Within PBEsol, LaPtGa5 [No. 123] is found to have a calculated E_gap of 0.00 eV.
Within mBJ, zinc-blende BeS [No. 216] ((111)-plane biaxial strain: -1.5%) is found to have an average electron effective mass of 0.40 m_e.
Within PBEsol, CaGaGe [P63/mmc] (on the lattice of CaGaPb) is found to have an average distance from each atom to its closest neighbor of 2.888 Å and a Ge-site bond length averaged over the 3 nearest neighbours of 2.741 Å.
Within HSE06, Mg3Hg2S5 [I-4m2] (on the lattice of Mg3Hg2Se5) is found to have a calculated E_gap of 1.60 eV.
Within PBEsol, Na2InBiBr6 [No. 146] is found to have a cell volume per atom of 33.2 A^3/atom.
Within B1WC, CaAg2GeS3Se [P21] is found to have a calculated lowest direct band-gap energy E_dir of 2.304 eV.
Measurements on UIn3 (Pm-3m) find an ordered moment of 1 μB (AuCu3 type, for U, neutron diffraction or Mössbauer). UIn3 [Pm-3m] was studied in r2SCAN (remark: not the ground state), where its elastic stiffness c12 equals 44.77 GPa, its elastic stiffness c44 equals 45.29 GPa, its maximum atom-resolved spin moment equals 2.578 Bohr magnetons, its Poisson's ratio (Hill) equals 0.250, its polycrystalline P-wave velocity equals 3.578 km s⁻¹ and its aggregate shear-wave velocity V_S equals 2.066 km s⁻¹.
Cs2AlInC4O12 [No. 2] was studied in PBEsol, where its formation energy equals -1.84 eV per atom.
Within PBEsol, Cd4ZnSe3STe [No. 5] (Imm2 ordered phase, 20% dissimilar pairs) (remark: doubtful: it relaxed to a cell whose proportions differ from the given one's by over 8%) is found to have a cell volume per atom of 27.4 A^3/atom.
Experimentally, YH3 (P-3c1) has a volume of 9.57 Å³/atom (diffraction). Within PBEsol, YH3 [Pmmn] is found to have a cell volume per atom of 8.5 A^3/atom.
Within MS-PBEl, PbFe2F6 [No. 162] is found to have a net magnetic moment μ of 0.89 μB/atom.
NbMoTe4 [No. 160] (at 1.5 GPa) was studied in OFR2, where its density of states within about 0.2 eV of the Fermi energy equals 0.499 states/eV per atom.
Within r²SCAN+rVV10, PbBi2Te2Se2 [No. 10] is found to have a calculated lowest direct band-gap energy E_dir of 0.591 eV.
K2NiF4-type Ba2ZrO4 (+2% uniaxial strain parallel to [001]) was studied in rigid-ion Morse (force field), where its E_strain equals 3.578 meV per atom and its uniaxial stress (tension positive) equals 3.256 GPa.
Within CHGNet 0.3.0 (machine-learned potential), NiGaPb2O6 [No. 146] is found to have an elastic stiffness c44 of 34.69 GPa, a Poisson's ratio (Hill) of 0.340, a polycrystalline P-wave velocity of 3.886 km s⁻¹, an aggregate shear-wave velocity V_S of 1.912 km s⁻¹ and a Debye temperature Θ_D from the average sound velocity of 276.6 K.
Within PBEsol, Na2ScInCl6 [No. 146] (R3 ordered phase, 25% dissimilar pairs) is found to have a crystallographic density D_x of 2.714 g/cm3 and an average distance from each atom to its closest neighbor of 2.597 Å.
Within PET-OMat-S (machine-learned potential), Hf2Mn3Ga [R-3m] is found to have a bulk modulus K of 153 GPa.
Within PET-OMat-S (machine-learned potential), CeRu2Sb2 [No. 139] is found to have an elastic stiffness c44 of 39.45 GPa, a Poisson's ratio (Hill) of 0.309, a polycrystalline P-wave velocity of 4.202 km s⁻¹, an aggregate shear-wave velocity V_S of 2.207 km s⁻¹ and a Debye temperature Θ_D from the average sound velocity of 263.1 K.
MnSnS4 [No. 10] (spins antiparallel between neighbouring (010) planes) was studied in HSE06, where its maximum atom-resolved spin moment equals 3.491 Bohr magnetons.
Ga7AlSe5S3 [No. 156] (at 2 GPa) was studied in DD-r²SCANH, where its calculated lowest direct band-gap energy E_dir equals 2.495 eV.
CdSbO2F [No. 11] (uniaxial strain ∥ [010]: +2%, transverse dimensions constant) was studied in rev-vdW-DF2, where its directionally averaged hole effective mass (harmonic mean) equals 1.012 m_e, its E_strain equals 2.413 meV per atom and its uniaxial stress (tension positive) equals 2.778 GPa.
Within PBEsol, AgScSe2 [P3m1] is found to have a bulk modulus K of 68 GPa.
Within PBEsol, V2Cu3 [No. 139] (remark: doubtful: the average over energy may be far from the value at the Fermi level itself, and can even change the other way) is found to have a density of states within about 0.2 eV of the Fermi energy of 0.959 states/eV per atom.
Cd2Zn5S4Se3 [R3m] was studied in PET-MAD-S 1.6 (machine-learned potential), where its min. optical phonon freq. at Γ (imag. as negative) equals 24.67 1/cm.